{"compound": "beta-NaS", "system": "(0001) biaxial strain, ε = +3%", "lab value": "unstrained NaS (R-3m): volume = 26.23 Å³/atom (diffraction)", "method": "CHGNet 0.3.0 (machine-learned potential)", "volume per atom [Å³ per atom]": 23.4}
{"compound": "CoNiGeSi", "space_group": "P21", "system": "-0.5% biaxial strain in the (100) plane", "method": "LDA", "volume per atom [Å³ per atom]": 11.2}
{"compound": "NbWSSe3", "space_group": "P3m1, trigonal", "system": "(0001) biaxial strain, ε = +2%", "method": "r2SCAN+D3(BJ)", "volume per atom [Å³ per atom]": 21.3}
{"compound": "Lu2TaNbO8", "space_group": "P2, monoclinic", "method": "PBE", "volume per atom [Å³ per atom]": 12.2}
{"compound": "Ga2PAs", "space_group": "Pmc21", "system": "+1.2% uniaxial strain along [010]", "method": "GFN1-xTB (tight binding)", "volume per atom [Å³ per atom]": 23.3}
{"compound": "Sn2Mo2S7Se", "space_group": "P3m1, trigonal", "method": "LDA", "volume per atom [Å³ per atom]": 19.1}
{"compound": "Ni4Cu3In7", "space_group": "P3m1, trigonal", "system": "pressurized to 5 GPa", "method": "PET-OMat-S (machine-learned potential)", "volume per atom [Å³ per atom]": 17.7}
{"compound": "LiAu2", "space_group": "Cmmm, orthorhombic", "method": "PBEsol", "remark": "doubtful", "volume per atom [Å³ per atom]": 17.0}
{"compound": "InGa7P5As3", "space_group": "Cm, monoclinic", "system": "+2% uniaxial strain parallel to [010]", "method": "PBE", "volume per atom [Å³ per atom]": 22.8}
{"compound": "BaCa2Ti3O9", "space_group": "Cmmm", "system": "at 1.5 GPa", "method": "MACE-MPA-0 (machine-learned potential)", "volume per atom [Å³ per atom]": 12.1}
{"compound": "LaAgOTe", "space_group": "P3m1, trigonal", "method": "MACE-MPA-0 (machine-learned potential)", "volume per atom [Å³ per atom]": 25.9}
{"compound": "Ta3VS10", "space_group": "Pmm2, orthorhombic", "system": "pressurized to 2 GPa", "method": "MACE-MPA-0 (machine-learned potential)", "volume per atom [Å³ per atom]": 21.4}
{"compound": "rock-salt LiCl", "space_group": "Fm-3m", "system": "-1% uniaxial strain along [111]", "lab value": "unstrained LiCl (Fm-3m): volume = 17.00 Å³/atom (diffraction)", "method": "PET-MAD-S 1.6 (machine-learned potential)", "volume per atom [Å³ per atom]": 16.7}
{"compound": "FeCoPt", "space_group": "P3m1, trigonal", "method": "PBEsol", "volume per atom [Å³ per atom]": 12.6}
{"compound": "Ge2ScGaTe5", "space_group": "P3m1, trigonal", "method": "rev-vdW-DF2", "volume per atom [Å³ per atom]": 28.1}
{"compound": "ZrTiN2", "space_group": "P4/mmm, tetragonal", "method": "PBEsol", "volume per atom [Å³ per atom]": 10.7}
{"compound": "Ca2PdHgO4", "space_group": "P4/mmm, tetragonal", "method": "LDA", "volume per atom [Å³ per atom]": 15.4}
{"compound": "ZnAl2P2I2", "space_group": "C2, monoclinic", "system": "(001) biaxial strain, ε = +2%", "method": "PBE", "volume per atom [Å³ per atom]": 29.2}
{"compound": "chalcopyrite AgAlSe2", "space_group": "I-42d", "lab value": "volume = 23.83 Å³/atom (diffraction)", "method": "LDA", "volume per atom [Å³ per atom]": 23.8}
{"compound": "LaAs", "space_group": "P63/mmc", "system": "started as wurtzite", "lab value": "LaAs (Fm-3m): volume = 28.72 Å³/atom (diffraction)", "method": "PBEsol", "volume per atom [Å³ per atom]": 34.8}
{"compound": "Ga7AlP2As6", "space_group": "R3, rhombohedral", "system": "(0001) biaxial strain, ε = +2.4%", "method": "PBEsol", "volume per atom [Å³ per atom]": 20.9}
{"compound": "SnGeSi6", "space_group": "R3m, rhombohedral", "method": "GFN1-xTB (tight binding)", "volume per atom [Å³ per atom]": 23.2}
{"compound": "BAlAsSb", "space_group": "P3m1, trigonal", "method": "PET-MAD-S 1.6 (machine-learned potential)", "volume per atom [Å³ per atom]": 20.8}
{"compound": "CaCN2", "space_group": "R-3m", "system": "-1.2% uniaxial strain along [11-20]", "lab value": "unstrained CaCN2 (R-3m): volume = 14.54 Å³/atom (diffraction)", "method": "PBE", "volume per atom [Å³ per atom]": 14.8}